| Compound | Space group | Functional | Result | experiment |
|---|---|---|---|---|
| Au₃O₆Pb | C2/m, no. 12 | r2SCAN meta-GGA | shear modulus 30 GPa; Young's modulus 80 GPa | - |
| Cr₂MgS₄ | C2/m, no. 12 | r2SCAN meta-GGA | largest atomic moment 2.67 μB; magnetisation 0.00 T; lead of parallel spins over the best other order -15 meV per magnetic atom | - |
| Hg₄SSeTe₂ | I-42m, no. 121 | r2SCAN+rVV10 | magnetic moment 0.0 μB/atom | - |
| Hg2CdTe2S | Cmc21 | r2SCAN+rVV10, from the elastic constants | longitudinal sound speed of a polycrystal 3.06 km/s; shear sound speed of a polycrystal 1.38 km/s; Debye temperature from the elastic constants 146 K | - |
| CaMgNdO₆Ta | Pc, no. 7 | HSE06 hybrid DFT | density 6.64 g/cm³; energy above competing phases -16 meV/atom | - |
| O₁₄SrTa₈ | Pbam, no. 55 | AMSET without the carriers' screening of phonons (r2SCAN's bands fitted to HSE06's, with spin-orbit coupling) | share of polar phonons in the pure crystal's scattering of holes at 600 K 96 %; ratio of the best axis's peak power factor with holes at 600 K by AMSET to the worst axis's at that doping 2.2; peak power factor with holes at 600 K by AMSET along the best axis 1.9 μW/(cm K²); conductivity with 10¹⁹ holes per cm³ at 600 K by AMSET 1 S/cm; mobility with 10¹⁹ holes per cm³ at 600 K by AMSET 0.0 cm²/(V s) | - |
| AuBa₂Ir | P2₁/m, no. 11 | r2SCAN meta-GGA | formation energy -0.5 eV/atom | - |
| TiMoAs2 | P-3m1 | r2SCAN meta-GGA | shear modulus 98 GPa; Young's modulus 241 GPa | - |
| CsCl-type CoHf | - | r2SCAN meta-GGA | bulk modulus 151 GPa | - |
| C₂O₃Sc₆ | C2/m, no. 12 | r2SCAN meta-GGA | resistivity at 300 K of a square wire 8 nm wide in r2SCAN 35.8 μΩ cm | - |
| AgBr₆K₂Rh | P-3m1, no. 164 | HSE06 hybrid DFT | calculated least direct gap 2.35 eV; calculated band gap with spin-orbit coupling 2.25 eV | - |
| phenacite-type Li₂MoO₄ | - | r2SCAN meta-GGA | volume 13 Å³/atom | volume = 13.49 Å³/atom (150 K, diffraction) |